{"formula": "Fe4Ag5", "sg": "I4/mmm", "case": "on the lattice of Fe4Pt5", "xc": "HSE06", "magnetization M [μB/atom]": 1.32}
{"formula": "MoGaO4", "sg": "I41md", "xc": "HSE12", "magnetization M [μB/atom]": 0.17}
{"formula": "MgY₂Cu", "sg": "P4mm, tetragonal", "case": "on the lattice of MgY2Ag", "xc": "PBEsol", "remark": "doubtful: two programs disagree under PBEsol", "magnetization M [μB/atom]": 0.20}
{"formula": "SrMoF₆", "sg": "I4/m, tetragonal", "case": "-2% uniaxial strain along [110]", "xc": "HSE06", "magnetization M [μB/atom]": 0.25}
{"formula": "VPtS₃Se", "sg": "P3m1, trigonal", "xc": "LDA", "magnetization M [μB/atom]": 0.15}
{"formula": "Mn3ZnC", "sg": "Pm-3m", "xc": "mBEEF", "magnetization M [μB/atom]": 2.01, "experiment": "saturation moment per atom 0.942 μB (cubic perovskite, ferromagnetic cubic phase, extrapolated from 231 K)"}
{"formula": "L12 CrPt₃", "case": "+1.5% biaxial strain in the (001) plane", "xc": "r2SCAN", "magnetization M [μB/atom]": 0.76, "experiment": "unstrained Cr0.25Pt0.75 (Pm-3m): saturation moment per atom 0.63 μB (spontaneous magnetization)"}
{"formula": "CrCoSe₂", "sg": "P3̄1m, trigonal", "xc": "PBEsol", "remark": "doubtful", "magnetization M [μB/atom]": 0.92}
{"formula": "ZrTiPbO₂", "sg": "Cmcm, orthorhombic", "xc": "PBEsol", "magnetization M [μB/atom]": 0.12}
{"formula": "CoAlRuCu", "sg": "I4/mmm, tetragonal", "xc": "HISS", "magnetization M [μB/atom]": 0.67}
{"formula": "Mg₂YFe₂", "sg": "I4/mmm, tetragonal", "xc": "WC", "magnetization M [μB/atom]": 0.72}
{"formula": "Fe₇Co", "sg": "R3̄m, rhombohedral", "xc": "r2SCAN", "magnetization M [μB/atom]": 2.53}
{"formula": "rutile VO₂", "case": "-1% uniaxial strain along [110]", "xc": "LAK", "magnetization M [μB/atom]": 0.33}
{"formula": "Sc₂CoRu₂Ir", "sg": "C2/m, monoclinic", "xc": "revTPSS", "magnetization M [μB/atom]": 0.17}
{"formula": "PtAsO₂F₆", "sg": "Cmmm, orthorhombic", "xc": "PBEsol", "magnetization M [μB/atom]": 0.09}
{"formula": "Ti₃Te₄", "sg": "R3̄m, rhombohedral", "xc": "HSE06", "magnetization M [μB/atom]": 0.57}